At the Boltzmann transport with scattering in proportion to the density of states (r2SCAN's bands fitted to HSE06's, with spin-orbit coupling) level, α-germanium(II) selenide (temperature: 900, bands: hse06, doping: 20) shows a Seebeck coefficient α with DOS-proportional scattering at an n-type carrier density of 10²⁰ cm⁻³ and 900 K of -253 μV/K and a thermopower at p = 10²⁰ cm⁻³ and T = 900 K with a scattering rate proportional to the density of states of 220 μV/K. According to HSE06+D3, Bi3SbTe6 [R-3m] has a V/N of 32 Å^3/atom. At the two-component LDA level, antiperovskite Co3SnC (vacancy: C) shows a normalized positron density integrated over a sphere of radius 2 Å centered on the C vacancy of 48 %. According to r2SCAN+rVV10, the (130) surface of ZrSn2Se4 [Pbam] has a surface formation energy of 0.2 J/m2. According to HSE06, RbYTe2 [P63/mmc] has a computed energy band gap of 2.0 eV. According to r2SCAN with independent particles and HSE06's gap, where absorption reaches 1 per μm, InSe2 [C2/m] (remark: by direct transitions alone, 0.82 eV above the indirect gap) has a photon energy at which the absorption coefficient reaches 1 μm⁻¹ of 1.68 eV. According to PBEsol, Ti4MoN4 [I4/m] has an electrical resistivity of a square nanowire 8 nm wide at 300 K of 32.8 micro-ohm cm. At the r2SCAN level, Ti4NiC2 [Cmcm, no. 63] shows a CIELAB a* − b* of 3.4. At the HSE06+D3 level, Al2S3 (dialuminum trisulfide) [P-3m1, no. 164] shows a magnetization M of 0.0 Bohr magnetons per atom. In experiments on Al2SiO5 (Pnnm), the thermal conductivity is 11 W/(m K) (andalusite, single crystal, 273 K, crystal orientation unknown). According to r2SCAN, andalusite (Al2SiO5) (temperature: 300) has a κ_L,c(300 K) from DFT (r2SCAN) + phonon BTE of 14.28 W/mK. According to r2SCAN, a Pt2Ge(111) slab [I4/mmm, no. 139] has a surface formation energy of 1.4 J/m2. When V2Si (phase not stated) is measured, the density is 5.48 g/cm³ (288 to 298 K). According to r2SCAN, V2Si [Pnma, no. 62] has a density of 5.41 g/cc, a signed distance to the hull of all other phases (positive above) of 40 meV per atom, a cohesive energy per atom of 5.21 eV per atom and a density of states at the Fermi level of 0.25 per eV per atom. According to r2SCAN, SrLaMgTaO6 [Pc] has a V/N of 13 Å^3/atom. At the r2SCAN level, Ba2HoTaO6 [I4/m] shows a V/N of 15 Å^3/atom. At the PBE0 level, SrDy2O4 [Pnma, no. 62] shows a density of 7.75 g/cc and a signed distance to the hull of all other phases (positive above) of 2 meV per atom. According to r2SCAN+rVV10, NaLuTe2 [R-3m, no. 166] has a density of 6.26 g/cc, a signed distance to the hull of all other phases (positive above) of -108 meV per atom and a cohesive energy per atom of 4.17 eV per atom. At the Boltzmann equation in r2SCAN level, AgZn2AlTe4 [I-42m, no. 121] shows a ratio of coherence conductivity κ_c to total lattice thermal conductivity κ_L at 300 K (BTE with the r2SCAN functional) of 1.82 %, a κ_ph anisotropy ratio (max/min, 300 K, r2SCAN-BTE) of 1.12, a minimum over directions of the r2SCAN lattice thermal conductivity (LTC) at 300 K of 4.17 W/mK, a ⟨Γ/ω⟩ (phonon BTE, r2SCAN, 300 K) of 1.35 % and a BTE-calculated mean phonon thermal conductivity κ_ph at 300 K using the r²SCAN functional of 4.51 W/mK. At the r2SCAN level, ordered Cd0.2Zn0.8Se [I-4m2, no. 119] shows a G-modulus of 26 GPa and a Young's modulus of 68 GPa. At the r2SCAN+rVV10 level, Pd8Te [I4/mmm, no. 139] shows an ω_p,a of 4.23 eV, an intraband plasma frequency for b-axis polarisation of 4.23 eV, a Drude plasma frequency for E ∥ c of 4.67 eV and a highest Drude plasma frequency along any direction of 4.67 eV. At the r2SCAN level, a ThMo2Si2C(001) slab [P4/mmm, no. 123] shows an electron work function of 3.0 eV. At the r2SCAN+rVV10, Reuss's bound at 300 K level, tavorite-type vanadium fluorophosphate shows a K_R (300 K, r2SCAN+rVV10) of 62.1 GPa. At the r2SCAN level, Au5CdAl2 [Immm] shows a V/N of 19 Å^3/atom. At the derived from AMSET without the carriers' screening of phonons (r2SCAN's bands fitted to HSE06's, with spin-orbit coupling), and from the phonons' Boltzmann equation (r2SCAN) level, RbCu3Se2 [P-3m1] shows a peak n-type ZT at 600 K with the lattice thermal conductivity scaled from 300 K of 0.515. According to r2SCAN, hexagonal trilithium antimonide has a formation enthalpy of -0.7 eV per atom. According to r2SCAN, Fe2Al13 [P-1, no. 2] has a site magnetic moment (max.) of 2.06 μ_B, a μ_0M_s of 0.00 T, a spin polarization ratio at the Fermi energy (absolute value) of 0.00 % and an energy of the lowest non-ferromagnetic order relative to the ferromagnetic state of -20 meV per magnetic atom. At the r2SCAN level, RbLiHgTe2 [I-4m2, no. 119] shows a r2SCAN electronic dielectric constant of 6.73. At the r2SCAN level, NaBa4Cd3 [P4/mmm, no. 123] shows a minimum over directions of the r2SCAN phonon-limited resistivity ρ at 300 K of 53.29 micro-ohm cm, a resistivity anisotropy ρ_max/ρ_min (r2SCAN) of 2.84, a r2SCAN electron-phonon resistivity at 77 K in the Ziman approximation of 15.86 micro-ohm cm, a temperature coefficient of resistivity (TCR) due to electron-phonon scattering at 300 K, calculated with r2SCAN of 0.338 % per K, a Drude relaxation time at 300 K of 8.6 fs and a plasma energy ħω_p (r2SCAN) of 2.89 eV. In experiments on YPtSb (F-43m), the band gap is 0.16 eV (high-temperature resistivity). At the HSEsol level, half-Heusler yttrium platinum antimonide shows a computed energy band gap of 0.9 eV. According to r2SCAN, an AgCuCdSiTe4(103) slab [I-4, no. 82] (remark: may be polar) has a surface formation energy of 0.4 J/m2. At the derived from AMSET without the carriers' screening of phonons (r2SCAN's bands fitted to HSE06's, with spin-orbit coupling), and from the phonons' Boltzmann equation (r2SCAN) level, calcio-olivine (calcium orthosilicate) shows a peak n-type ZT at 900 K with the lattice thermal conductivity scaled from 300 K of 0.056. At the HSE06 level, Sc2SnO5 [Cmc21] shows a computed energy band gap of 5.2 eV. According to r2SCAN's bands fitted to HSE06's (with spin-orbit coupling), GeSi7 [P-43m] has an input bandgap (HSE06+SOC) of 0.93 eV.